Simulation summary

| compound | space group | case | theory | remark | calculated energy band gap [eV] | experiment |
|---|---|---|---|---|---|---|
| RbZnCl₃ | P2₁ | - | DD-RSH-CAM with spin-orbit coupling | - | 8.68 | - |
| Si₂(CN₂)N₂ | Aea2 | - | HSE06 hybrid DFT | - | 5.79 | - |
| La₂Zn₂O₅ | Cc | - | HSE06 hybrid DFT | - | 4.40 | - |
| Bi₄P₂Te₃ | P-3m1 | - | HSE06 hybrid DFT | - | 0.39 | - |
| ZnTe | P6₃mc | - | HSE06 hybrid DFT | - | 2.34 | ZnTe (zincblende, F-43m): band gap 2.3 eV |
| chalcopyrite MgSiAs2 | I-42d | - | HSE06 hybrid DFT | - | 1.80 | optical gap 1.83 eV (at an unstated temperature) |
| DyPdPb | P-62m | - | r2SCAN meta-GGA | 4f levels left out | 0.00 | - |
| Cu₂BeGeS₄ | I-4 | - | HSE06 hybrid DFT | - | 2.18 | - |
| LiSb₃O₄I₂ | Amm2 | - | DD-RSH-CAM with spin-orbit coupling | - | 2.20 | - |
| corundum-type Mg₄Ta₂O₉ | - | - | DD-RSH-CAM with spin-orbit coupling | - | 7.63 | - |
| beta-CdP₂ | - | start: r²SCAN | GW (G0W0 from r2SCAN) | - | 2.21 | band gap 2.02 eV (single crystal, 293 K) |
| Ca₂ZnAs₂ | Ibam | - | HSE06 hybrid DFT | - | 0.92 | - |
| scheelite-type SrMoO4 | I41/a | - | evGW0 | - | 6.58 | - |
| ThAl2 | P6/mmm | - | DFT-LDA | - | 0.00 | - |
| RbLiMgO2 | C2/m | - | HSE06 hybrid DFT | - | 4.96 | - |
| CaBiO₂Cl | P2₁/m | - | HSE06 hybrid DFT | - | 4.64 | - |